Li4HfS4 (space group I-42m) / PBEsol / bulk modulus 27 GPa
chalcopyrite ZnSiAs2, ε_biax = -2.4% in the (110) plane / HSE06 / lattice constant a 5.600 Å / lattice constant c 10.66 Å / density 4.838 g/cm³ / mean distance to the nearest neighbour 2.352 Å / shortest distance from Zn to its first shell of neighbours 2.422 Å / longest distance from Zn to its first shell of neighbours 2.454 Å [experiment: unstrained ZnSiAs2 (I-42d): a = 5.61, c = 10.88 Å; unstrained ZnSiAs2 (chalcopyrite, I-42d): density = 4.72 g/cm³ (298 K, X-ray)]
W3Si2 (space group P4/mbm), ε_biax = +2% in the (001) plane / r2SCAN / strain normal to the (001) plane -2.362 %
Ta2Rh2GaAl (space group P-6m2) / MACE-MPA-0 (machine-learned potential) / formation energy -0.52 eV per atom
LaYLiAl (space group P4mm) / BLYP (remark: doubtful: it includes the strain energy of another functional's geometry) / formation energy -0.21 eV per atom
Mn3N (space group P6322) / rMS-RPBEl / net magnetic moment 2.20 μB per atom
Tl3ClBr2 (space group P-3m1) / SevenNet-l3i5 (machine-learned potential) / formation energy -0.99 eV per atom
Ba2CdBi2 (space group Cmc21) / r2SCAN / volume 40.3 Å³ per atom